DFT results

1. Ni<sub>2</sub>GeSi (No. 11), at a pressure of 2.5 GPa: PET-OMAD-S (machine-learned potential) volume 12.3 A^3/atom
2. LiLu<sub>4</sub>GaS<sub>8</sub> (No. 216): PET-OMat-S (machine-learned potential) (remark: without LO-TO splitting) highest phonon wavenumber at q = 0 (without LO–TO splitting) 325 cm-1
3. Fe<sub>2</sub>Ni<sub>5</sub> (No. 166), (11-20)-plane biaxial strain: +1.5%, cell clamped out of plane: PBEsol mean nearest-neighbor separation 2.459 angstrom, minimum first-shell distance around Fe 2.459 angstrom, first-shell Fe bond distance (max.) 2.615 angstrom
4. MnFeNi6 (P4/mmm): PBE N(E) within ~0.2 eV of E<sub>F</sub> 0.713 states/eV per atom, spin polarization near the Fermi level -40.68 %, largest local spin magnetic moment μ<sub>spin</sub> 3.292 μB
5. Cd<sub>2</sub>SSe (No. 8): r2SCAN volume 27.1 A^3/atom
6. LiGaHf2O6 (Pmm2): PBEsol electron band mass 0.54 mₑ
7. tetragonal WSi2 (I4/mmm): LDA volume 13.2 A^3/atom; vs expt.: volume 13.48 Å³/atom (diffraction)
8. Cs2FeCdGe6N6 (Fm-3m): MACE-MPA-0 (machine-learned potential) formation energy per atom 0.65 eV/atom